## InGaAl2P4 (R3m)
PBEsol results
volume: 21.5 Å³ per atom

## AlB5N5P (P3m1), external pressure of 2 GPa
PET-OMAD-S+D3(BJ) (machine-learned potential) results
volume: 8.8 Å³ per atom

## Pt3Co5Si8 (Cm)
PET-OMat-S (machine-learned potential) results
shear modulus (Hill average): 78.75 GPa
Young's modulus (Hill average): 206.7 GPa

## TaN (P63mc)
r2SCAN results
remark: without LO-TO splitting
highest zone-center phonon frequency: 656 cm⁻¹

## baddeleyite-type TiO2 (P21/c), -0.8% biaxial strain in the (001) plane
PBEsol results
hole mass (harmonic mean over directions): 0.972 m_e
energy relative to the unstrained cell: 1.823 meV/atom
mean in-plane stress, positive in tension: -3.481 GPa
lab value: unstrained TiO2 (anatase, I41/amd): hole mass = 0.8 m_e

## Os (P63/mmc), +2% biaxial strain in the (11-20) plane
PBE results
strain normal to the (11-20) plane: -1.042 %

## KIn2CP (P4mm)
LDA results
remark: doubtful: it relaxed to a cell whose proportions differ from the given one's by over 8%
formation energy: 0.51 eV per atom

## LiBS2 (P3m1), +2% uniaxial strain along [0001], other dimensions held
PBEsol results
hole mass (harmonic mean over directions): 0.878 m_e

## AgAl (Pm), -1.5% biaxial strain in the (001) plane
LDA results
density of states within about 0.2 eV of the Fermi level: 0.277 states/eV per atom

## Ga3P2As (P3m1)
PET-OMAD-S (machine-learned potential) results
remark: without LO-TO splitting
highest zone-center phonon frequency: 358 cm⁻¹

## Lu2ScAlO6 (P4/mmm)
LAK results
calculated smallest direct gap: 3.182 eV

## tetragonal PbTiO3 (P4mm), +3% biaxial strain in the (001) plane
PET-OMat-S (machine-learned potential) results
remark: doubtful: it relaxed to a cell whose proportions differ from the given one's by over 8%
volume: 13.7 Å³ per atom
lab value: unstrained PbTiO3 (P4mm): volume = 12.68 Å³/atom (298 K, diffraction)